First-principles data

When Cu2MgGeSe4 (#82) is calculated with r2SCAN+rVV10, the formation energy from the elements is -0.56 eV atom⁻¹.
When NaRaF3 (#127) is calculated with r2SCAN+rVV10, the formation energy from the elements is -3.63 eV atom⁻¹.
When BaCN2 (P63/mmc) is calculated with PBEsol, the formation energy from the elements is -0.83 eV atom⁻¹. In the lab, BaCN2 (phase not stated) shows a formation enthalpy of -266.9 kJ/mol, or -0.6916 eV/atom.
We ran r2SCAN+rVV10 on NaSrBiI2 (#129) and found that its formation energy from the elements is -1.40 eV atom⁻¹.
We ran PBE on Ca2Cu2I (#187) and found that its formation energy from the elements is -0.59 eV atom⁻¹.
When Ca2MgN (#194) is calculated with r2SCAN, the formation energy from the elements is -0.64 eV atom⁻¹.
When Sb3AsO6 (#2) is calculated with r2SCAN, the formation energy from the elements is -1.36 eV atom⁻¹.
We ran r2SCAN on Pr4Sc5Rh7O24 (#1) and found that its formation energy from the elements is -2.47 eV atom⁻¹.
We ran r2SCAN on Ca4MgHg5 (#123) and found that its formation energy from the elements is -0.53 eV atom⁻¹.
When CsSn2I4Cl (#140) is calculated with r2SCAN, the formation energy from the elements is -0.96 eV atom⁻¹.
When AlHf2N3 (#160) is calculated with r2SCAN+rVV10, the formation energy from the elements is -1.65 eV atom⁻¹.
We ran r2SCAN on ScMgAuZn (#216) and found that its formation energy from the elements is -0.57 eV atom⁻¹.
We ran r2SCAN on FeMo2S4 (#15) and found that its formation energy from the elements is -0.77 eV atom⁻¹.
When BaSrO2 (#166) is calculated with HSE06+D3, the formation energy from the elements is -2.83 eV atom⁻¹.
When Zr2HS3Cl3 (#1) is calculated with r2SCAN+rVV10, the formation energy from the elements is -1.64 eV atom⁻¹.
When NaZr2Se3 (#187) is calculated with PBEsol, the formation energy from the elements is -1.37 eV atom⁻¹.
We ran r2SCAN+rVV10 on Ga4GeS4 (#205) and found that its formation energy from the elements is -0.69 eV atom⁻¹.
When RbIO2F2 (#29) is calculated with r2SCAN+rVV10, the formation energy from the elements is -1.59 eV atom⁻¹. In experiments on it, the formation enthalpy is -875.3 kJ/mol (298 K, solution calorimetry).
When Th5ScSi4 (#83) is calculated with r2SCAN, the formation energy from the elements is -0.69 eV atom⁻¹.
We ran r2SCAN+rVV10 on Ag3InSe2I2 (#115) and found that its formation energy from the elements is -0.36 eV atom⁻¹.
When RaPdAs2 (#63) is calculated with r2SCAN+rVV10, the formation energy from the elements is -0.84 eV atom⁻¹.
When SrMgH4 (Cmc21) is calculated with r2SCAN+rVV10, the formation energy from the elements is -0.51 eV atom⁻¹.
When CaCeSi4 (#191) is calculated with r2SCAN, the formation energy from the elements is -0.47 eV atom⁻¹.
We ran PBEsol on Zr3ZnC (#221) and found that its formation energy from the elements is -0.46 eV atom⁻¹.